[PBE+D3(BJ)] ZnGeN2 [R3m], on the lattice of ZnSiN2: bulk modulus B = 240 GPa
[LAK] L12-ordered Fe3Pt: volume per atom = 13.8 A^3/atom; vs observed: volume = 12.97 Å³/atom (diffraction)